We ran LAK on Li2Ga2Se3Te [C2, No. 5] (remark: doubtful: it includes the strain energy of another functional's geometry) and found that its ΔEf is -0.97 eV per atom. When Y2HfTi3Ir4 [C222, No. 21] (+1.6% [100] uniaxial strain) is calculated with PBEsol, the lowest optical-branch frequency at the BZ center (negative for an imaginary mode) is 62.81 cm-1. When tin ditelluride [R-3m, No. 166] (at the lattice parameters of TiTe2) is calculated with r²SCAN+D3(BJ), the lowest optical-branch frequency at the BZ center (negative for an imaginary mode) is 78.35 cm-1. When ZrAgAl [I4mm, No. 107] is calculated with LDA, the ΔEf is -0.33 eV per atom. When Sn2BiSbS5 [R3m, No. 160] is calculated with rVV10, the atomic volume is 26.6 A^3/atom. When Tl2SnPbBr6 [R3, No. 146] is calculated with GLLB-SC, the hole effective mass mh* harmonically averaged over directions is 0.415 m0. We ran GFN1-xTB (tight binding) on SnGe5 [P3m1, No. 156] (under 4.5 GPa) (remark: without LO-TO splitting) and found that its ω_max(Γ) is 275 cm-1. We ran r2SCAN on SnV2O6 [C2/c, No. 15] and found that its ρ is 5.146 g/cc, its average distance from each atom to its closest neighbor is 1.763 angstrom, its lattice parameter a is 16.20 angstrom, its cell length b is 4.624 angstrom, its c-axis lattice parameter is 5.463 angstrom and its β (conventional cell) is 93.10 degrees. We ran PBEsol on AlIn3AsBi3 [Pmm2, No. 25] and found that its near-Fermi-level density of states (DOS, window half-width ≈ 0.4 eV) is 0.104 states/eV per atom, its GH is 17.52 GPa, its Young's modulus E in the Hill approximation is 46.05 GPa, its largest normal-mode wavenumber at the simulation cell's Brillouin-zone center is 284.8 cm-1, its energy relative to the composition-weighted average of Al4AsBi3 and In4AsBi3 in their Pmm2 forms is 4.114 meV per atom and its Poisson's ratio from the Hill-averaged bulk and shear moduli is 0.314. We ran SevenNet-l3i5 (machine-learned potential) on IrAg2Co3 [P2/m, No. 10] and found that its GH is 49.87 GPa, its Young's modulus E in the Hill approximation is 135.2 GPa, its Poisson's ratio from the Hill-averaged bulk and shear moduli is 0.356, its polycrystalline longitudinal elastic wave velocity vl is 4.372 km/s, its vt (polycrystal) is 2.070 km/s and its elastic Debye temperature θD is 288.4 K. We ran r2SCAN on Ba3SrBi2In2S10 [Cm] and found that its average ε∞ is 6.209 and its long-wavelength index of refraction (isotropic average) is 2.492. We ran PBEsol on Cu3AsSe4 [P-43m] (at 1.5 GPa) and found that its atomic volume is 20.6 A^3/atom. We ran PBEsol on Ni3SnN [Pm-3m, No. 221] (-1.5% equibiaxial strain in (111)) (remark: without LO-TO splitting) and found that its ω_max(Γ) is 520 cm-1. We ran MACE-MPA-0 (machine-learned potential) on WSi3C4 [Amm2, No. 38] (-3% equibiaxial strain in (001)) and found that its atomic volume is 10.9 A^3/atom. When 15R-silicon carbide (under 15 GPa) is calculated with r²SCAN+D3(BJ)-ATM, the calculated smallest direct gap is 3.709 eV. Experimentally, SiC (cubic, F-43m) at ambient pressure has a smallest direct gap of 6.0 eV (300 K). We ran HSE06 on zirconium titanate [I4_1md, No. 109] and found that its calculated band gap Eg is 3.91 eV. Measurements on ZrTiO4 (alloy, Pbcn) find a band gap of 3.65 eV (diffuse reflectance at room temperature). When AlB2-type MgB2 [P6/mmm] (+1.5% uniaxial strain along [11-20]) is calculated with mBEEF, the near-Fermi-level density of states (DOS, window half-width ≈ 0.2 eV) is 0.216 states/eV per atom, the mean Fermi velocity ⟨vF⟩ is 8.603 10⁵ m/s, the energy difference ΔE with respect to the unstrained lattice is 2.604 meV per atom and the uniaxial stress (tension positive) is 6.355 GPa. We ran r2SCAN on Ga3NAs2 [I-4m2, No. 119] (remark: without LO-TO splitting) and found that its ω_max(Γ) is 452 cm-1. When Mg2MnHgTe4 [P3m1, No. 156] is calculated with HSE06 (remark: not the ground state; without LO-TO splitting), the ω_max(Γ) is 268 cm-1. We ran PBEsol on KLaSn2O6 [C2/m, No. 12] and found that its average ε∞ is 3.463 and its long-wavelength index of refraction (isotropic average) is 1.861. We ran PBEsol on SrAg2Se2 [P-3m1] and found that its bulk elastic modulus is 57 GPa. When GeSiC2 [P-4m2] is calculated with GW (G₀W₀@r²SCAN), the calculated band gap Eg is 2.39 eV. We ran LDA on Ga2In5P7 [Imm2, No. 44] (remark: doubtful: the result may owe much to the strain of another method's geometry) and found that its calculated band gap Eg is 0.48 eV. We ran r²SCAN+D3(BJ) on Mg8Cu2AlZn [P422, No. 89] (+1% [001] uniaxial strain) and found that its calculated band gap Eg is 0.00 eV. When GaIn2B2As5 [Cm, No. 8] is calculated with PBEsol, the largest normal-mode wavenumber at the simulation cell's Brillouin-zone center is 560.3 cm-1 and the energy relative to the composition-weighted average of GaB4As5 and GaIn4As5 in their Cm forms is 165.3 meV per atom. When NaH2I [P2_1/m, No. 11] is calculated with r²SCAN+D4, the calculated band gap Eg is 5.19 eV. When Sc2AlN3 [Immm, No. 71] (under 5 GPa) is calculated with r2SCAN, the lowest optical-branch frequency at the BZ center (negative for an imaginary mode) is 102.3 cm-1. When KAuC2 [P4_2/mmc, No. 131] (+1.2% equibiaxial strain in (001)) is calculated with r²SCAN+rVV10, the energy difference ΔE with respect to the unstrained lattice is 4.918 meV per atom and the average in-plane normal stress (+ tensile, − compressive) is 2.717 GPa. When NbCuAl [P6_3/mmc, No. 194] is calculated with LDA (remark: without LO-TO splitting), the ω_max(Γ) is 387 cm-1. We ran GFN1-xTB (tight binding) on InAl3As4 [P-43m] (+1.6% uniaxial strain along [001]) and found that its atomic volume is 22.7 A^3/atom. We ran HSE12 on CdPt5As [P4/mmm] (on the lattice of CdPt5P) and found that its lowest optical-branch frequency at the BZ center (negative for an imaginary mode) is 76.16 cm-1. When Na2SeI4 [I4/mmm, No. 139] is calculated with r2SCAN, the atomic volume is 37.9 A^3/atom.